First-principles data

Boltzmann equation in r²SCAN+rVV10 run on rhombohedral Tl3GeTe3 in R-3, temperature: 300 finished: Tr(κ_L)/3 at 300 K from DFT (r2SCAN) and the Boltzmann transport equation = 0.25 W/m-K, κ_lat along the lowest-conductivity axis (T = 300 K, BTE, r²SCAN) = 0.24 W/m-K, highest-to-lowest directional ratio of lattice thermal conductivity κ_l at 300 K obtained by solving the BTE with r2SCAN force constants = 1.09, r2SCAN BTE mode-averaged phonon linewidth normalized by frequency at 300 K = 7.29 %, r2SCAN BTE coherent share of κ_lat at 300 K = 40.08 %
r2SCAN run on orthorhombic EuDy2Ta2WN6 in Cmcm finished: heat of formation = -1.39 eV atom⁻¹
PBEsol run on hexagonal NbC8 in P6/mmm finished: shear modulus μ = 131 GPa, Young's modulus of elasticity = 332 GPa
r2SCAN run on tetragonal Cd3As2 in P-4m2, without spin polarization finished: average volume per atom = 25.8 Å³ per atom; vs measured: Cd3As2 (I41/acd): volume = 25.36 Å³/atom (100 K, diffraction)